DFT results

crystal	space group	case	method	result	measured
post-perovskite MgGeO<sub>3</sub>	-	-	DFT-r2SCAN	net magnetic moment μ 0.0 μ_B/atom	-
K5BaH2	P-3m1	-	r²SCAN+rVV10	formation energy from the elements -0.1 eV atom⁻¹	-
AcTlF<sub>6</sub>	R-3, rhombohedral	temperature: 300	PET-MAD, anharmonic (SCPH) (on a structure that the potential relaxed and DFT didn't)	static ω<sub>min</sub> in the supercell (SCPH, ML potential, T = 300 K) 20 1/cm; static frequency of the softest cell-doubling mode at room temperature (SCPH, machine-learned potential) 30 1/cm; static frequency of the lowest Γ-point optical phonon, if polar, at room temperature from SCPH with a machine-learned potential 87 1/cm; anharmonicity measure σ^A at room temperature (SCPH, MLIP) 0.31; SCPH phonon free energy at room temperature using a machine learning interatomic potential -2.7 meV atom⁻¹; temperature above which the structure is dynamically stable by SCPH with a machine-learning interatomic potential 0.0 K	-
LiNaSO<sub>4</sub>	I-4, tetragonal	-	DFT-r2SCAN	high-frequency dielectric constant 2.24; minimum optical vibrational frequency 133 1/cm; highest optical phonon frequency for q → 0 including the nonanalytic term 1201 1/cm; reciprocal effective permittivity for polarons (1/ε∞ − 1/ε0) 0.289	-
Mg<sub>3</sub>Ho<sub>5</sub>P<sub>5</sub>S<sub>2</sub>	P3m1, trigonal	-	DFT-PBEsol	average volume per atom 21 Å3/atom	-
CdMgLu	P-6m2, hexagonal	-	r²SCAN+rVV10	formation energy from the elements -0.2 eV atom⁻¹	-
Cr3PtN	Pm-3m	-	DFT-PBE	calculated density 10.42 g/cm3; ΔE vs. competing phases -15 meV atom⁻¹; cohesive energy (E<sub>coh</sub>) 5.02 eV atom⁻¹; DOS at the Fermi level 0.83 per eV per atom	-
BiPb<sub>2</sub>PtK	Cmcm, orthorhombic	spin-unpolarized	DFT-r2SCAN	average volume per atom 31 Å3/atom	-
InCo<sub>4</sub>Lu	F-43m, cubic	-	DFT-r2SCAN	calculated density 10.13 g/cm3; ΔE vs. competing phases 39 meV atom⁻¹; cohesive energy (E<sub>coh</sub>) 4.42 eV atom⁻¹; DOS at the Fermi level 1.15 per eV per atom	-
Y4Pt3Si	Pmc21	-	DFT-r2SCAN	spin polarization of the current (negative for minority spin) 0.0 %; ħω_p (minimum over directions) 1.66 eV; maximum plasma frequency over all directions 2.83 eV; bulk resistivity times mean free path, ρ<sub>0λ</sub> 27.3 10⁻¹⁶ Ω m²; resistivity–mean free path product along the most favorable axis 16.2 10⁻¹⁶ Ω m²; ρλ along the worst axis 42.7 10⁻¹⁶ Ω m²	-
NaIOF<sub>4</sub>	I4, tetragonal	-	DFT-r2SCAN	net magnetic moment μ 0.0 μ_B/atom	-
NASICON-type NaTi<sub>2</sub>As<sub>3</sub>O<sub>12</sub>	-	-	DFT-r2SCAN	calculated density 3.52 g/cm3; ΔE vs. competing phases -12 meV atom⁻¹; cohesive energy (E<sub>coh</sub>) 5.05 eV atom⁻¹	-
LiPt2Zn	I4/mmm	-	DFT-r2SCAN	electrical resistivity at 300 K 4 μΩ cm	-
LiSiBO<sub>4</sub>	I-4, tetragonal	-	DFT-r2SCAN	formation energy from the elements -2.7 eV atom⁻¹	-
SiCl<sub>4</sub>	I4<sub>1</sub>/amd, tetragonal	-	DFT (LDA)	TDDFT absorption depth at 30.4 nm 373.2 nm; TDDFT absorption depth at 58.4 nm 12.0 nm; 30.4 nm reflectivity calculated with time-dependent DFT 0.26 %; 58.4 nm reflectivity calculated with time-dependent DFT 8.1 %; optical penetration depth at 30.4 nm divided by that at 58.4 nm 31.1	-
Ba5Nb4O15	P-3m1	-	DFT-r2SCAN	average volume per atom 14 Å3/atom	volume = 14.28 Å³/atom (298 K, diffraction)
SnPbI<sub>4</sub>	C2/m, monoclinic	-	DFT-r2SCAN	electron band mass 0.38 m₀	-
HgZrH<sub>2</sub>	R-3m, rhombohedral	-	DFT-r2SCAN	net magnetic moment μ 0.0 μ_B/atom	-
rhombohedral AlBiO<sub>3</sub>	-	-	DFT-r2SCAN	smallest direct gap of the r2SCAN band structure underlying the model 3.42 eV	-
Ca<sub>2</sub>SbH	Cmcm, orthorhombic	-	DFT-HSE06	average volume per atom 24 Å3/atom	-
KPd3Pb2	P6mm	-	DFT-PBEsol	net magnetic moment μ 0.0 μ_B/atom	-
CsHTe·H<sub>2</sub>O	P1, triclinic	-	DFT-r2SCAN	calculated density 3.22 g/cm3; ΔE vs. competing phases 38 meV atom⁻¹; cohesive energy (E<sub>coh</sub>) 2.98 eV atom⁻¹	-
LiAgSr2O4	P4/mmm	-	DFT-r2SCAN	formation energy from the elements -2.0 eV atom⁻¹	-
GeICl	P21/m	-	DFT-r2SCAN	net magnetic moment μ 0.0 μ_B/atom	-
RbB<sub>2</sub>F<sub>7</sub>	P2/c, monoclinic	-	DFT-HSE06	calculated band gap 10.3 eV	-
La<sub>2</sub>C<sub>2</sub>I	C2/c, monoclinic	-	DFT-r2SCAN	r2SCAN resistivity of a square wire of width 8 nm at room temperature 42.6 μΩ cm	-
cubic Laves phase Al<sub>2</sub>Ho	-	-	PBEsol, Reuss's bound at 300 K	PBEsol Reuss bulk modulus K<sub>R</sub> at room temperature 83 GPa	-
PdHgF<sub>6</sub>	R-3, rhombohedral	-	r²SCAN+rVV10	calculated density 6.54 g/cm3; ΔE vs. competing phases -40 meV atom⁻¹; cohesive energy (E<sub>coh</sub>) 2.88 eV atom⁻¹	-
Zr2AsS	R-3m	-	r²SCAN+rVV10	formation energy from the elements -1.5 eV atom⁻¹	-
NH3OF4	R3	-	rev-vdW-DF2	formation energy from the elements -1.2 eV atom⁻¹	-
SiP<sub>2</sub>	Pnnm, orthorhombic	-	time-dependent LDA	energy loss at the strongest EEL peak by time-dependent density functional theory 19.8 eV	-
TiLuO<sub>3</sub>Br	C2/m, monoclinic	-	optB86b-vdW	calculated minimum direct band gap 2.72 eV	-